Simulation summary

CO2 (P4_2/mnm), P = 6 GPa
functional: PBEsol+D3
remark: without LO-TO splitting
ω_max(Γ): 2373 1/cm
expt.: CO2 (alpha-CO2 (cubic), Pa-3): highest zone-centre phonon = 2344 cm⁻¹ (film, 65 K, infrared transmission spectroscopy)

MgYGaGe2 (P3m1)
functional: PBEsol
remark: without LO-TO splitting
ω_max(Γ): 290 1/cm

CdZn5S4Se2 (P3m1)
functional: r2SCAN
remark: without LO-TO splitting
ω_max(Γ): 341 1/cm

La4O4TeS (Cmmm), (100) in-plane biaxial strain of +0.8%
functional: PBEsol
remark: without LO-TO splitting
ω_max(Γ): 528 1/cm

MgBeZn2Se4 (R3m), on the lattice of MgBeZn2S4
functional: HSE06
remark: without LO-TO splitting
ω_max(Γ): 608 1/cm

LuNi2Si2 (I4/mmm), -1% [100] uniaxial strain
functional: PBEsol
remark: without LO-TO splitting
ω_max(Γ): 438 1/cm

HfRhPdAg (Pmmm)
functional: HSE06
remark: without LO-TO splitting
ω_max(Γ): 218 1/cm

RuGa2Al6 (P-62m)
functional: HISS
remark: without LO-TO splitting
ω_max(Γ): 349 1/cm

InGaO3 (Cmc2_1), -1.5% [100] uniaxial strain
functional: HSE06+D3(BJ)
remark: without LO-TO splitting
ω_max(Γ): 750 1/cm

LaCu2GeSi (I4mm)
functional: r2SCAN
remark: without LO-TO splitting
ω_max(Γ): 314 1/cm

NbMn (Pm-3m)
functional: PBEsol
remark: without LO-TO splitting
ω_max(Γ): 234 1/cm

SnTe2 (R-3m), using the ZrTe2 cell parameters
functional: r2SCAN+D3(BJ)
remark: without LO-TO splitting
ω_max(Γ): 185 1/cm